At the HSE06 level, ordered InP0.4As0.6 [Cm, No. 8] (at 1.5 GPa) shows a longest In–X distance (X = first-shell neighbor) of 2.626 Å and a ΔV/V of -2.260 %.

According to GGA-PBEsol, Ta3P5 [Cmcm] (remark: doubtful: this method may have relaxed the cell to another structure than the given one) has an atomic volume of 17.1 Å³/atom.

According to r²SCAN, AgZn2InSe4 [I-42m] has a directionally averaged hole effective mass (harmonic mean) of 0.242 m_e.

According to GGA-PBEsol, ZrPd2Zn3 [P4mm] has a density of states N(E) averaged over approximately E_F ± 0.4 eV of 0.583 states/eV per atom and a highest phonon frequency at q = 0 for the cell used in the calculation of 211.7 cm^-1.

At the r²SCAN level, NiFe5 [P4/mmm, No. 123] (uniaxial strain ε = -3% along [001]) (remark: not the ground state) shows an atomic volume of 11.7 Å³/atom.

At the LDA level, Sn2LaKO6 [C2/m, No. 12] (remark: doubtful) shows a directionally averaged hole effective mass (harmonic mean) of 4.656 m_e.

According to r2SCAN+rVV10, ZnBr2 (zinc bromide) [P-3m1, No. 164] has an atomic volume of 24.9 Å³/atom. Measurements on ZnBr2 (I41/acd) find a volume of 29.42 Å³/atom (diffraction).

According to r²SCAN, Sn2AgCu3Y4 [Cm, No. 8] has a density of states N(E) averaged over approximately E_F ± 0.4 eV of 0.620 states/eV per atom and a highest phonon frequency at q = 0 for the cell used in the calculation of 195.6 cm^-1.

According to LDA, RbKZnSn [P21/m] (+3.6% biaxial strain in the (001) plane) (remark: without LO-TO splitting) has a top zone-centre optical mode of 240 cm^-1.

According to GGA-PBEsol, Bi6Ga5In [P3m1, No. 156] (at 8 GPa) (remark: without LO-TO splitting) has a top zone-centre optical mode of 219 cm^-1.

At the GGA-PBEsol level, CdTa2O6 (cadmium metatantalate) [Imm2, No. 44] shows a static k value of 106.9.

At the r²SCAN level, TlLaSSe [P-6m2, No. 187] shows a lowest ω_opt(Γ) (< 0 if imaginary) of 31.72 cm^-1, a ⟨ε_∞⟩ of 6.595, a long-wavelength refractive index n_∞ averaged over polarisation directions of 2.568 and a double refraction (n_e − n_o) of 0.045.